Simulation summary

[DFT-LDA] TiMo intermetallic (Cmme, no. 67), (010) surface, t_film = 9.1 Å: surface energy σ = 2.5 J/m2
[GGA-PBEsol] Fe2CoNiB2 (iron cobalt nickel boride) (Fmm2, no. 42), (110) surface, t_film = 5.4 Å: calculated E_gap = 0.0 eV
[GGA-PBEsol] Pd3Ru intermetallic (Imm2, no. 44): ρ_calc = 12.27 g/cm^3, avg. NN distance r_NN = 2.687 angstrom, a = 2.708 angstrom, b-axis length = 8.871 angstrom, c-axis length = 4.736 angstrom, mean nearest-neighbour (NN) distance of ruthenium for a coordination number of 12 = 2.713 angstrom
[GGA-PBEsol] Pd3Pt5 intermetallic (I4/mmm, no. 139): DOS within ~0.4 eV of E_F = 1.521 states/eV per atom
[GGA-PBEsol] BaScO2I (Cmcm, no. 63), neutral missing O atom (VO), 30-atom supercell: largest host-atom relaxation distance = 0.117 angstrom
[GGA-PBE] Cs2HfF6 (P-3): calculated largest energy gap near the Fermi level = 7.652 eV, calculated gap between the highest occupied and lowest unoccupied levels = 7.652 eV
[GGA-PBEsol] MgZrN2 (magnesium zirconium nitride) (R-3m, no. 166), In substitutional on Mg (InMg), on 1 of 7 sublattice sites: energy of substitution = 2.8 eV
[GGA-PBEsol] rock-salt hafnium mononitride (Fm-3m, no. 225): DOS within ~0.4 eV of E_F = 0.298 states/eV per atom, polycrystalline shear modulus in the Voigt-Reuss-Hill approximation = 169.6 GPa, VRH-averaged elastic modulus E = 424.7 GPa, C11 = 648.6 GPa, C12 = 104.3 GPa, C44 = 122.4 GPa; vs experiment: shear modulus 174 GPa (rock salt), Young's modulus 420 GPa (ceramic, 298 K, 5% porosity), C11 679 GPa (rock salt), C12 119 GPa (295 K, neutron scattering), C44 150 GPa (295 K, neutron scattering)
[GGA-PBE] CrMoCN (P3m1) (remark: doubtful; without LO-TO splitting): highest phonon wavenumber at q = 0 (without LO–TO splitting) = 687 cm⁻¹
[GGA-PBE] TiPtSi2 (titanium platinum silicide) (Pmn2_1, no. 31), Ge substitutional on Si (GeSi) (site 1 of 2), 6.25% Ge substitution: DOS within ~0.4 eV of E_F = 0.427 states/eV per atom
[SCAN] MgVAsO6 (Cm): CBM effective mass = 2.99 m₀
[PW91] B2 ScAg, (110) surface, t_film = 9.6 Å: WF = 3.6 eV